Calculated properties

| formula | symmetry | case | lab value | functional | remark | E_vac − EF [eV] |
|---|---|---|---|---|---|---|
| AlPt | P4/mmm, tetragonal | (110) face, 13.7 Å film | - | DFT-LDA | - | 5.0 |
| Fe2P-type Pt2Ge | - | (10-10) face, 17.8 Å film | - | GGA-PBE | - | 5.0 |
| CaMn2Ge2 | I4/mmm | (100) surface, 5.9 Å film | - | GGA-PBE | - | 3.4 |
| Ga2RuLi | - | thin film exposing the (110) face, about 11 Å thick | - | RPBE | - | 3.9 |
| BiInAg | Imm2, orthorhombic | (100) face, 8.0 Å film | - | RPBE | - | 3.9 |
| TiGeSi | C2/c, monoclinic | (001) face, 10.9 Å film | - | GGA-PBE | - | 3.9 |
| InAg3 | P-6m2, hexagonal | (11-20) face, 4.6 Å film | - | revPBE | - | 4.0 |
| Sr4As2O | - | thin film exposing the (100) face, about 7 Å thick (on the ordered crystal's own axes), with Pb for the outermost Sr | - | PBE+D3 | - | 3.3 |
| Mo2Se2TeS | - | sheet | - | GGA-PBE | - | 4.9 |
| LiRh2As | Fm-3m | (110) surface, 6.2 Å film | - | r2SCAN+rVV10 | - | 3.9 |
| Mo5As4 | I4/m | (110) surface, 6.8 Å film | - | r²SCAN | - | 4.2 |
| SnCuAu2 | P4mm, tetragonal | (110) face, 5.0 Å film | - | r²SCAN | - | 4.7 |
| dhcp palladium | - | (0001) face, 15.8 Å film | Pd (fcc (A1), Fm-3m): work function = 4.99 eV | GGA-PBE | - | 5.2 |
| ScMg3 | Pm-3m, cubic | (111) face, 5.2 Å film | - | GGA-PBE | - | 3.0 |
| Mo3Nb2 | C2/m, monoclinic | (100) face, 13.0 Å film | - | rev-vdW-DF2 | - | 3.8 |
| PbSi2 | P3m1, trigonal | (11-20) face, 6.3 Å film | - | rev-vdW-DF2 | doubtful | 4.7 |
| MoSiC2 | R3m, rhombohedral | (11-20) face, 9.3 Å film | - | GGA-PBE | - | 4.6 |
| Ag3Mg | I4/mmm, tetragonal | (100) face, 10.2 Å film | - | GGA-PBEsol | - | 4.0 |
| ZnSb2 | Pa-3, cubic | (001) face, 13.1 Å film | - | DFT-LDA | - | 4.8 |
| AuLiGa | F-43m | (110) surface, 10.6 Å film | - | RPBE+D3 | - | 3.3 |
| SnTiS4 | P2/m, monoclinic | nanosheet, 1 layer | - | DFT-LDA | doubtful | 6.5 |
| PtTe | R-3m, rhombohedral | (11-20) face, 7.9 Å film | - | GGA-PBEsol | - | 4.8 |
| LaFeSi | P4/nmm | (100) surface, 10.1 Å film | LaFeSi (P4/nmm): work function = 3.2 eV (powder) | DFT-LDA | - | 3.4 |
| AuBiTe4 | P2/m | (100) surface, 17.6 Å film | - | GGA-PBE | - | 5.0 |
| Al2CuCo | - | thin film exposing the (110) face, about 10 Å thick, with In for the outermost Al | - | GGA-PBEsol | - | 4.3 |
| dibarium nitride | R-3m, rhombohedral | (10-11) face, 13.4 Å film | - | r2SCAN+D3(BJ) | - | 2.1 |
| MoTi | C2/m, monoclinic | (110) face, 9.8 Å film | - | DFT-LDA | - | 4.0 |
| WZrHf2C4 | C2/m, monoclinic | (010) face, 4.8 Å film | - | GGA-PBEsol | - | 3.7 |
| trigonal tellurium | P3121, trigonal | (0001) face, 7.9 Å film | Te (hexagonal, P3121): work function = 4.95 eV | r²SCAN | - | 4.8 |
| C | - | sheet | - | PW91 | - | 4.3 |
| TaSSe | - | As substitutional on S in a sheet, 1 in 12 | - | GGA-PBEsol | - | 4.9 |
| SrIn2Al2 | Imm2 | (100) surface, 9.4 Å film | - | GGA-PBE | - | 3.8 |